Calculations on chalcopyrite AgInS2 in I-42d with PET-OMAD-S (machine-learned potential) yield a bulk modulus of 61 GPa. In experiments on AgInS2 (I-42d), the bulk modulus is 54.1 GPa (chalcopyrite).
With MACE-MPA-0 (machine-learned potential), we obtain for BaMg4 in I4/mmm a bulk modulus of 23 GPa.
With DFT (PBEsol), we obtain for MgAl2GeN4 in I-4 a bulk modulus of 183 GPa.
Calculations on B1 AgCl with DFT (PBEsol) yield a bulk modulus of 57 GPa. When it is measured, the bulk modulus is 44 GPa.
Calculations on NaLi5S3 in Imm2 with PET-OMat-S (machine-learned potential) yield a bulk modulus of 36 GPa.
Calculations on pyrite-type OsSe2 with DFT (PBEsol) yield a bulk modulus of 182 GPa.
Calculations on NaCl-type SrS (at 4 GPa) with DFT (PBE) yield a bulk modulus of 65 GPa. Experimentally, SrS (Fm-3m) at ambient pressure has a bulk modulus of 58 GPa (powder).
Calculations on rock-salt PbSe in Fm-3m (at 8 GPa) with PET-OMAD-S (machine-learned potential) yield a bulk modulus of 85 GPa. Experimentally, PbSe (Fm-3m) at ambient pressure has a bulk modulus of 54.1 GPa.
Calculations on B2 LuMg in Pm-3m with DFT (PBEsol) yield a bulk modulus of 47 GPa.
With DFT (PBEsol), we obtain for ScInN2 in P4/mmm (+1.2% shear strain between [001] and [110]) a bulk modulus of 195 GPa.
Calculations on antifluorite Be2B in Fm-3m with DFT (PBE) yield a bulk modulus of 146 GPa. When it is measured, the bulk modulus is 124 GPa (298 K, adiabatic).
Calculations on AlN with PET-OMAD-S (machine-learned potential) yield a bulk modulus of 193 GPa. As measured, it has a bulk modulus of 200 GPa (polycrystal, ultrasonic).